{"formula": "BSe (boron monoselenide)", "sg": "P-3m1, No. 164", "xc": "vdW-DF-cx", "average volume per atom [Å³/atom]": 16.3}
{"formula": "NbRuSi2", "sg": "Pbam, No. 55", "xc": "DFT-r2SCAN", "average volume per atom [Å³/atom]": 14.3}
{"formula": "AgAsCu2S4", "sg": "I-4, No. 82", "xc": "HSE06+D3", "average volume per atom [Å³/atom]": 18.9}
{"formula": "AlNi15O32Si7Tl", "sg": "Cm, No. 8", "xc": "r2SCAN+U", "average volume per atom [Å³/atom]": 9.6}
{"formula": "CoPt2Zn", "sg": "I4/mmm, No. 139", "xc": "DFT-r2SCAN", "average volume per atom [Å³/atom]": 13.9}
{"formula": "Er6Cu2Al", "sg": "Immm", "xc": "DFT-r2SCAN", "average volume per atom [Å³/atom]": 24.6}
{"formula": "Al2C2Mg", "sg": "P4_2/nmc, No. 137", "xc": "HSEsol", "average volume per atom [Å³/atom]": 12.7, "expt.": "Al2C2Mg (P-3m1): volume 11.49 Å³/atom (298 K, diffraction)"}
{"formula": "Nb11Pd9Te4", "sg": "C2/m, No. 12", "xc": "DFT-r2SCAN", "average volume per atom [Å³/atom]": 20.1}
{"formula": "CoCu2O2S2Sr2", "sg": "I4/mmm, No. 139", "xc": "DFT-r2SCAN", "average volume per atom [Å³/atom]": 15.5, "expt.": "volume 15.68 Å³/atom (diffraction)"}
{"formula": "TlSb31O48", "sg": "P1", "xc": "r2SCANh", "average volume per atom [Å³/atom]": 17.1}
{"formula": "Ga2HfS2Se2", "sg": "R3m, No. 160", "xc": "DFT-r2SCAN", "average volume per atom [Å³/atom]": 24.7}
{"formula": "Hf4B2Te", "sg": "P63/mmc", "xc": "DFT-r2SCAN", "average volume per atom [Å³/atom]": 18.4}